First-principles data

- CaPbSn2O6 (space group P4/mmm): vdW-DF-C09 (remark: doubtful: it includes the strain energy of another functional's geometry) energy of formation -1.85 eV per atom
- ordered Sc0.5In0.5N (space group #123): DFT-PBE energy of formation -0.73 eV per atom
- FeMnAg2O3 (space group #19): PBE+U energy of formation -1.04 eV per atom
- TiNbO4 (space group Pmn21): DFT-PBEsol energy of formation -2.91 eV per atom
- ZrSiC2 (space group #186): MS2 (remark: doubtful: it includes the strain energy of another functional's geometry) energy of formation 0.06 eV per atom
- tetragonal iron(II) sulfide: PET-OMat-S (machine-learned potential) (remark: doubtful: it includes the strain energy of another functional's geometry) energy of formation -0.52 eV per atom [lab value: FeS (phase not stated): formation enthalpy = -95.39 kJ/mol (298 K)]
- ZnCdLi2F6 (space group #146): DFT-PBEsol energy of formation -2.50 eV per atom
- orthorhombic silicon diselenide (space group #72): rev-vdW-DF2 (remark: doubtful) energy of formation -0.37 eV per atom [lab value: formation enthalpy = -180 kJ/mol (298 K, thermochemical tables)]
- FePt (space group R-3m): DFT (LDA) (remark: doubtful: it includes the strain energy of another functional's geometry) energy of formation -0.01 eV per atom [lab value: FePt (P4/mmm): formation enthalpy = -46 kJ/mol (high-temperature direct synthesis calorimetry)]
- GeC (space group R3m): DFT-PBEsol energy of formation 0.36 eV per atom
- Pb3CGe2 (space group I-4m2): vdW-DF-cx energy of formation 0.82 eV per atom
- SnCdSeTe (space group #187): MACE-MPA-0 (machine-learned potential) (remark: doubtful: it includes the strain energy of another functional's geometry) energy of formation -0.20 eV per atom
- Pt3IrSi4 (space group #107): DFT-PBE energy of formation -0.62 eV per atom
- Pd6GeSi2 (space group #174): rev-vdW-DF2 (remark: doubtful: it includes the strain energy of another functional's geometry) energy of formation -0.63 eV per atom
- CoCuLaGe2 (space group #119): RPBE (remark: doubtful: it includes the strain energy of another functional's geometry) energy of formation -0.40 eV per atom
- Ge3Si8C (space group #8): DFT-PBEsol energy of formation 0.26 eV per atom
- Ga6La (space group #221): PET-MAD-S 1.6 (machine-learned potential) energy of formation 0.23 eV per atom
- Cu3Au-type Cu3Pd: PET-MAD-S 1.6 (machine-learned potential) energy of formation -0.10 eV per atom
- ordered Cd0.5Hg0.5Te (space group #187), initialized in the P-6m2 phase: PET-MAD-S 1.6 (machine-learned potential) energy of formation -0.25 eV per atom
- BiPtMn (space group #131): rev-vdW-DF2 energy of formation 0.10 eV per atom
- Cd2SnSe2Te (space group #164): DFT-PBE energy of formation -0.41 eV per atom
- anti-NiAs-type niobium nitride, NiAs-type before relaxation: PET-OMAD-S (machine-learned potential) energy of formation -1.18 eV per atom [lab value: NbN (ε, hexagonal, P63/mmc): formation enthalpy = -234 kJ/mol]
- Ga2GeSiO7 (space group #8): DFT (r2SCAN) (remark: doubtful: it includes the strain energy of another functional's geometry) energy of formation -2.23 eV per atom
- MgSnO2 (space group #129): MACE-MPA-0 (machine-learned potential) (remark: doubtful: it relaxed to a cell whose proportions differ from the given one's by over 8%) energy of formation -1.82 eV per atom